Computed values

Compound  Symmetry  Case  expt.  Functional  Remark  Result
Au$_2$Ag intermetallic  P$\bar{3}$m1  (11$\bar{2}$0) facet, 5.8 Å thick film  -  PBEsol  doubtful  density of states within about 0.2 eV of the Fermi level 0.413 states/eV per atom
NiIr intermetallic  P4/mmm  -  -  rSCAN  -  computed band gap 0.00 eV
rhombohedral double perovskite Ba$_2$BiTaO$_6$  -  K$_{Ba}$, 1/6 substitution  -  LDA  doubtful  net spin moment of the cell 0.002 μB; largest spin moment on one atom 0.000 μB
MoO$_3$-II  P2$_1$/m  -  -  GLLB-SC  doubtful  mean electron mass 1.06 electron masses
ordered Si$_{0.5}$Sn$_{0.375}$Ge$_{0.125}$  Pm$\bar{3}$m  -  -  PET-OMAD-S (machine-learned potential)  doubtful: the cell and its end members may not have kept one structure  energy of mixing from SiSn and SiGe in the Fm-3m structure 37.59 meV/atom
Ga2AlP3  P3m1  (11-20) surface, 7.7 Å film  -  PET-MAD-S 1.6 (machine-learned potential)  -  surface energy 0.92 J/m²
ordered Zn$_{0.5}$Cd$_{0.5}$S$_{0.25}$Se$_{0.25}$Te$_{0.5}$  Pmm2  -  -  PBE  -  density 5.241 g/cm³; mean distance to the nearest neighbour 2.558 Å; lattice constant a 4.279 Å; lattice constant b 8.706 Å; lattice constant c 6.139 Å; mean distance from Cd to its 4 nearest neighbours 2.732 Å
MgSiO3  R3c  -  -  rigid-ion Morse (force field)  -  lowest optical phonon at the zone centre (negative if imaginary) 199.8 cm⁻¹
RuCoGa$_2$ intermetallic  P4/mmm  (110) facet, 4.1 Å thick film  -  LDA  -  density of states at the Fermi level 1.734 states/eV per atom
InBN$_2$  P3m1  -  -  PBE  -  volume 10.7 Å³ per atom
WMoSTe2Se  Pmn21  -  -  PET-OMAD-S+D3(BJ) (machine-learned potential)  -  volume 20.3 Å³ per atom
K(111) slab  Im$\bar{3}$m  12.1 Å thick film  K (Im-3m): work function 2.3 eV (approximate)  revPBE  -  work function 0.88 eV
Ti2OS2  P-6m2  -  -  PBEsol  -  volume 15.1 Å³ per atom
yttrium lutetium oxide YLuO$_3$  P$\bar{3}$m1  Ca$_{Lu}$, 1/6 substitution  -  PBEsol  -  lattice constant a 3.604 Å; lattice constant c 11.44 Å; mean distance from the doped site to its 7 nearest neighbours 2.428 Å; change in volume per atom 1.325 %
B1 HfN  -  -  shear modulus 202 GPa (cubic), Young's modulus 411 GPa (rock salt), C11 679 GPa (rock salt), C12 119 GPa (295 K, neutron scattering), C44 150 GPa (295 K, neutron scattering)  r2SCAN  -  density of states within about 0.4 eV of the Fermi level 0.288 states/eV per atom; shear modulus (Hill average) 171.6 GPa; Young's modulus (Hill average) 430.5 GPa; elastic constant C11 639.1 GPa; elastic constant C12 119.0 GPa; elastic constant C44 129.1 GPa
ordered Sb$_2$S$_{1.5}$Te$_{1.5}$  -  V$_{Te}^{0}$ (6-fold site) in a sheet, 20-atom host supercell, chemical potentials taken from the elemental phases  -  PBE  -  defect formation energy 1.13 eV